Calculated properties

crystal & symmetry & case & measured & theory & remark & result \\
\hline
high-temperature clinoenstatite (magnesium metasilicate) & - & (001) surface plane, 9.8 Å thin film & - & PBE+D3 & - & electron affinity (EA) 2.97 eV \\
α-beryllium dibromide & - & - & volume 26.77 Å³/atom (diffraction) & rev-vdW-DF2 & - & atomic volume 26.0 Å³ per atom \\
NbP (niobium monophosphide) & I4$_{1}$md & - & a = 3.34, c = 11.408 Å (β), density 6.5 g/cm³ (tetragonal, 298 K) & DFT (PBE) & - & lattice parameter a 3.343 Å; c lattice constant 11.43 Å; mass per unit volume 6.441 g cm⁻³; average nearest-neighbor distance 2.540 Å; minimum atomic pair distance r$_{min}$ 2.540 Å \\
ScY$_{3}$Si$_{6}$N$_{8}$O$_{6}$ & Cm & - & - & DFT-LDA & doubtful: it includes the strain energy of another functional's geometry & E$_{f}$ -2.56 eV/atom \\
Ge$_{3}$Si$_{2}$C & Cm & arsenic atom occupying a germanium lattice site (AsGe) (next to 1 C), substituted fraction x = 1/18 & - & optB86b-vdW & - & electronic density of states near the Fermi level (within about 0.4 eV) 0.124 states/eV per atom \\
SnGeSi$_{4}$(11-20) surface & P3m1 & H-terminated 6.1 Å slab & - & DFT (PBE) & - & excess energy per unit surface area vs. the bulk and free H$_{2}$ molecules 0.127 J/m^2 \\
LiGaS$_{2}$ (lithium gallium disulfide) & I-42d & (110) surface plane, 10.0 Å thin film & - & optB88-vdW & - & VBM depth below vacuum 6.37 eV \\
Co2GaAs & P21 & (100) surface, 9.3 Å film & - & DFT (PBE) & - & E$_{surf}$ 1.57 J/m^2 \\
orthorhombic Hf1 Nb1 O4 & Pmmn, orthorhombic & - & - & DFT (PBE) & - & E$_{f}$ -2.84 eV/atom \\
Fe2Co3NiO8 & R-3m & - & - & DFT (PBEsol) & doubtful & E$_{f}$ -1.09 eV/atom \\
Y3AlN4 & R-3m & - & - & DFT (PBE) & - & calculated lowest direct bandgap 1.151 eV \\
Ag2HfWS6 & R3 & - & - & DFT (PBE) & - & lattice parameter a 6.453 Å; c lattice constant 17.13 Å \\
MnCaSi & P4/nmm & neutral calcium-site vacancy (VCa), 24-atom supercell, referenced to the pure elements & - & vdW-DF2 & doubtful: it includes the strain energy of another functional's geometry & E$_{form}$ 1.77 eV \\
AlInZn$_{3}$O$_{6}$ & R3m & - & - & r2SCAN meta-GGA & - & calculated width of the largest electronic gap close to E$_{F}$ 1.843 eV; calculated HOMO-LUMO gap 1.843 eV \\
YCeNa$_{2}$Se$_{4}$(010) surface & C2/m & 4.2 Å thin film & - & r2SCAN meta-GGA & - & VBM depth below vacuum 4.04 eV \\
ordered Hf$_{0.5}$Ti$_{0.5}$N & P4/mmm & - & - & r2SCAN meta-GGA & - & electronic density of states near the Fermi level (within about 0.4 eV) 0.402 states/eV per atom \\
CdI2-type stannic selenide & - & 2D sheet, 4 ML & - & PET-MAD-S 1.6+D3(BJ) (machine-learned potential) & - & cleavage energy E$_{cl}$ 0.31 J/m^2 \\
fluorite-type CoSi2 & Fm-3m & - & a = 5.365 Å (cubic), density 4.92 g/cm³ (CaF2 type) & DFT (PBE) & - & lattice parameter a 5.360 Å; mass per unit volume 4.965 g cm⁻³; average nearest-neighbor distance 2.321 Å; minimum atomic pair distance r$_{min}$ 2.321 Å \\
LiBiCl6 & R-3 & Zn substituting for Li, 1 in 4 & - & DFT (PBEsol) & - & substitutional energy 0.46 eV \\
Ga3PAs2 & Imm2 & (100) surface, 5.9 Å film & - & revPBE+D3(BJ) & - & VBM depth below vacuum 5.03 eV \\
rutile HfO2 & P42/mnm & (001) surface, 8.0 Å film & bulk HfO2 (phase not stated): smallest direct gap 5.9 eV & DFT (PBEsol) & - & calculated lowest direct bandgap 3.233 eV \\
PtIrGe$_{2}$ & Pmn2$_{1}$ & - & - & DFT (PBE) & doubtful: it includes the strain energy of another functional's geometry & E$_{f}$ -0.39 eV/atom \\
NiPtGeSi(100) surface & P2$_{1}$ & 14.6 Å thin film & - & DFT (PBEsol) & - & work function Φ 4.73 eV \\
GaS (gallium monosulfide) & P6$_{3}$mc & 2D sheet, layer number N = 1 & GaS (2H hexagonal, P63/mmc): band gap 2.7 eV (few layers, 5 layers, spectroscopic imaging ellipsometry) & HSE06@PBE & - & calculated energy band gap 3.32 eV \\
ordered In$_{0.5}$Ga$_{0.5}$Se & R3m & - & - & DFT (PBEsol) & doubtful: it includes the strain energy of another functional's geometry & E$_{f}$ -0.50 eV/atom \\
ordered W$_{0.25}$Mo$_{0.75}$O$_{3}$ & Amm2 & 2D sheet, 2 ML & - & r2SCAN+rVV10 & - & average nearest-neighbor distance 1.796 Å; vertical distance between the top and bottom atoms 13.40 Å; average layer spacing d$_{avg}$ 7.061 Å \\
Mo4S7Se & P3m1 & N substituting for S (site 5 of 7), 14.3% N & - & r2SCAN meta-GGA & - & calculated HOMO-LUMO gap 0.000 eV \\
MoSeTe & P6$_{3}$mc & 2D sheet, layer number N = 1 & - & PBE+D3(BJ) & doubtful & electron affinity (EA) 4.10 eV \\
Mg2AsI & R3m & (11-20) surface, 6.7 Å film & - & DFT (PBE) & - & calculated lowest direct bandgap 1.366 eV \\
ordered WS$_{1.5}$Se$_{0.5}$ & Pm & 2D sheet, layer number N = 1 & - & r2SCAN+D3(BJ) & - & average nearest-neighbor distance 2.424 Å; vertical distance between the top and bottom atoms 3.488 Å; lattice parameter a 3.205 Å; lattice constant b 11.08 Å \\
matlockite PbFCl(100) surface & P4/nmm & 8.0 Å thin film & bulk PbFCl (P4/nmm): optical gap 4.59 eV (single crystal, transmission edge) & HSE06@PBE & - & calculated energy band gap 4.80 eV \\
BiLaO$_{2}$I$_{2}$ & P4mm & 2D sheet, layer number N = 1 & - & r2SCAN+rVV10 & - & cleavage energy E$_{cl}$ 0.28 J/m^2 \\